Crystal & Symmetry & System & Functional & Remark & Result & measured \\
\hline
SiO2 & Cmce & +0.5% uniaxial strain along [010] & HSE06@PBE & - & computed E$_{gap}$ 7.19 eV & unstrained SiO2 (phase not stated): band gap = 8.8 eV (approximate value) \\
YAuAl & F$\bar{4}$3m & - & MACE-MPA-0 (machine-learned potential) & - & heat of formation -0.59 eV/atom & - \\
In$_2$GaPSb$_2$ & I$\bar{4}$m2 & ε_[001] = -2%, uniaxial & PBE0 & - & computed E$_{gap}$ 1.00 eV & - \\
NaCuTiN$_2$ & P$\bar{4}$m2 & - & PET-MAD-S 1.6 (machine-learned potential) & - & cell volume per atom 14.1 Å³/atom & - \\
Hf$_2$PtNiGe$_2$ & P$\bar{4}$m2 & - & PBE & - & lowest optical-branch frequency at the BZ center (negative for an imaginary mode) 104.6 cm-1 & - \\
LaZn2 & Imma & - & r²SCAN & - & lattice constant a 4.674 Å; lattice constant b 7.623 Å; lattice parameter c 7.432 Å; ρ 6.764 g/cm³; mean NN distance 2.795 Å; shortest La–X distance (X in the first shell) 3.141 Å & a = 4.689, b = 7.638, c = 7.593 Å (diffraction, on the paper's own axes) \\
MnSiO$_4$ & Cmmm & - & SevenNet-0 (machine-learned potential) & - & cell volume per atom 8.9 Å³/atom & - \\
MgO & Pm$\bar{3}$n & - & SevenNet-0 (machine-learned potential) & - & heat of formation -2.59 eV/atom & MgO (periclase, Fm-3m): formation enthalpy = -3.1157 eV/atom (298.15 K) \\
MgAg2SiS4 & I-4 & - & PBE+D3(BJ) & - & computed E$_{gap}$ 1.84 eV & - \\
AsSbSeTe$_2$ & Cm & - & PET-OMat-S (machine-learned potential) & doubtful: it relaxed to a cell whose proportions differ from the given one's by over 8% & Hill shear modulus 18.43 GPa; VRH-averaged elastic modulus E 43.25 GPa; ν$_H$ 0.173; longitudinal wave velocity of the polycrystalline aggregate 2.896 km s⁻¹; transverse sound velocity v$_t$ of the polycrystalline aggregate 1.820 km s⁻¹; θ$_D$^el 188.5 K & - \\
Ti4CoAlN2 & P-6m2 & - & SCAN & - & computed E$_{gap}$ 0.00 eV & - \\
ZrPb$_4$Ge$_5$ & I$\bar{4}$ & - & LAK & - & heat of formation 0.24 eV/atom & - \\
ZrMoN$_2$ & P$\bar{3}$m1 & - & MACE-MPA-0 (machine-learned potential) & - & cell volume per atom 11.4 Å³/atom & - \\
ordered MoS$_{1.5}$Se$_{0.5}$ & P3m1 & ε_[1$\bar{1}$00] = +3%, uniaxial & GFN1-xTB (tight binding) & doubtful: it relaxed to a cell whose proportions differ from the given one's by over 8%; without LO-TO splitting & maximum zone-center phonon frequency (no LO-TO splitting) 391 cm-1 & - \\
AlB$_5$N$_6$ & Amm2 & 4 GPa & PBE0@PBE & - & computed E$_g$ (direct) 5.415 eV & - \\
TlRbH2 & P4/mmm & - & PBEsol & doubtful & Hill shear modulus 11.90 GPa; VRH-averaged elastic modulus E 29.92 GPa; C$_{11}$ 54.81 GPa; C$_{12}$ 3.02 GPa; C$_{13}$ 0.44 GPa; C$_{33}$ 68.29 GPa & - \\
FeCo$_2$Ga & Cmmm & +3% isotropic strain within the (001) plane & r²SCAN & - & magnetic moment 1.33 μ_B/atom & unstrained FeCo2Ga (Fm-3m): saturation moment per atom = 1.29 μB (at 4.2 or 5 K) \\
In$_3$NPAs & P3m1 & - & revPBE & - & cell volume per atom 24.8 Å³/atom & - \\
MgScS2I & I-4m2 & - & WC & - & computed E$_{gap}$ 2.04 eV & - \\
PdAu$_3$Sn$_2$ & C2/m & -0.75% isotropic strain within the (001) plane & PET-MAD-S 1.6 (machine-learned potential) & - & total energy per atom referenced to zero strain 0.395 meV/atom; half-trace of the in-plane stress tensor (compression negative) -0.409 GPa & - \\
HfSi3O8 & C2/m & on the lattice of GeSi3O8 & PBEsol & - & mean NN distance 1.763 Å; average of the 6 shortest interatomic distances from the Hf site 1.979 Å & - \\
B1 TiC & - & ε_[001] = +1%, uniaxial & MEAM (force field) & - & lowest optical-branch frequency at the BZ center (negative for an imaginary mode) 676.0 cm-1 & - \\
zinc-blende Sn$_{0.5}$Ge$_{0.5}$ & - & - & GFN1-xTB (tight binding) & - & cell volume per atom 28.3 Å³/atom & - \\
Zr$_6$FeTe$_2$ & P$\bar{6}$2m & - & LAK & - & computed E$_{gap}$ 0.00 eV & - \\